Computed values

formula, symmetry, system, method, remark, electron affinity [eV], measured
Rb2PdC2(11-20) surface, #164, d_slab = 5.3 Å, PBE, -, 0.6, -
Hf2ZrS4Se2, #12, "2D form, 2L", LDA, -, 5.4, -
Sb2Se2Te, R3m, "sheet, 1 layer", PBEsol+D3(BJ), doubtful, 4.9, -
ZrO2, Pca21, "(100) surface, 7.9 Å film", PBEsol, -, 3.8, ZrO2 (phase not stated): electron affinity = 2.4 eV
CdI2-type magnesium dichloride, -, "2D form, 2L", r2SCAN, -, 1.9, -
Sb2SSeTe, -, "neutral sulfur monovacancy in a sheet, 35-site supercell", PBE, doubtful, 4.7, -
ZrSSe, -, 2D form, PBEsol, -, 5.3, -
4H-SiC, P63mc, "(10-10) surface, 5.4 Å film, hydrogen-capped", PBE, -, 1.9, -
ZnPS3, #12, "2D form, 1-layer", PBE+D3(BJ), -, 3.8, -
cubic boron monoarsenide(110) surface, #216, d_slab = 10.1 Å, PBE0@PBE, -, 4.1, -
α-germanium monoselenide, -, "2D form, 4L", HSE06@PBE, -, 3.5, GeSe (Pnma): electron affinity = 4.27 eV (ionisation energy less the band gap)
Al2GaP2As, Imm2, "(010) surface, 11.7 Å film", HSE06@PBE, -, 4.0, -
Bi6TeS5Se3, -, 2D form, HSE06, -, 4.9, -
stishovite (SiO2), P42/mnm, "(100) surface, 6.3 Å film", PBE, -, 4.2, "SiO2 (amorphous): electron affinity = 0.9 eV (300 K, approximate)"
WMoO6, Pmn21, "sheet, 2 layers", r2SCAN, -, 7.1, -
wurtzite SiGe, P63mc, "(11-20) surface, 9.9 Å film, hydrogen-capped", PBE0@PBE, -, 2.7, -